Computed values

GaAl3Sb4 (space group P-43m)
functional: DFT (LDA)
theoretical band-gap energy: 0.44 eV

breithauptite (nickel monoantimonide) (space group P6_3/mmc), -3% uniaxial strain along [0001]
functional: DFT (LDA)
atomic volume: 16.1 Å3/atom
experiment: unstrained NiSb (P63/mmc): volume 17.28 Å³/atom (diffraction)

Al2PAs (space group P3m1), -1.2% biaxial strain in the (11-20) plane
functional: DFT-PBEsol
electron band mass: 0.32 m0

diamond (carbon), +1% biaxial strain in the (001) plane
functional: DFT-PBEsol
εs: 5.9
experiment: unstrained C (diamond, Fd-3m): static permittivity 5.7 (dc)

InGaAlN3 (space group P3m1), -0.8% biaxial strain in the (0001) plane
functional: HSE06@PBE
theoretical band-gap energy: 1.94 eV

AlGa2InP4 (space group I-42m)
functional: DFT-PBEsol
heat of formation: -0.39 eV/atom

2H-stannic sulfide (space group P-3m1), at 4.5 GPa
functional: PBEsol on HSE06 bands with spin–orbit coupling
300 K electron mobility averaged over x, y and z: 165.3 cm2/V·s
electron mobility (⊥ c, 300 K): 146.8 cm2/V·s
μn (∥ c, T = 300 K): 202.2 cm2/V·s
direction-averaged hole drift mobility at 300 K: 48.05 cm2/V·s
basal-plane hole mobility at 300 K: 18.48 cm2/V·s
hole mobility μh along [001] at 300 K: 107.2 cm2/V·s
experiment: SnS2 (P-3m1): electron mobility 18 cm²/(V s) (Hall mobility, n-type); SnS2 (P-3m1) at ambient pressure: electron mobility 50 cm²/(V s) (single crystal), electron mobility 51.5 cm²/(V s) (295 K, Hall mobility, highest value in a review's table)

Mg5Al3 (space group Amm2)
functional: PET-OMAD-S (machine-learned potential)
bulk modulus B0: 47 GPa

BiMg3As (space group C2/m)
functional: DFT-PBEsol
remark: doubtful: the gap is so narrow that the bands may be inverted
electron band mass: 0.03 m0

SiGe (space group R-3m)
functional: revTPSS
atomic volume: 21.5 Å3/atom

MoRuCo2 (space group P4/mmm)
functional: DFT-PBE
remark: without LO-TO splitting
highest optical phonon frequency at Γ: 224 1/cm

cubic boron monoarsenide, +4.5% uniaxial strain along [111], other dimensions held
functional: SCAN
electron band mass: 0.32 m0

rock salt calcium monoselenide
functional: HSE06@PBE
theoretical band-gap energy: 3.07 eV
experiment: band gap 3.85 eV (NaCl structure, 2 K, indirect, X-Gamma)

A15 V3Sb
functional: PET-OMAD-S (machine-learned potential)
polycrystalline longitudinal sound velocity: 6.063 km/s
transverse sound velocity vt of the polycrystalline aggregate: 3.274 km/s
θD from the mean sound velocity: 446.7 K

C15 V2Ta
functional: DFT-PBEsol
length of lattice vector a: 7.050 Å
calculated density: 10.72 g cm⁻³
mean nearest-neighbor separation: 2.636 Å
experiment: a = 7.16 Å (diffraction)

Ga2Ti (space group P6/mmm)
functional: DFT-PBEsol
remark: doubtful
magnetic moment: 0.09 Bohr magnetons per atom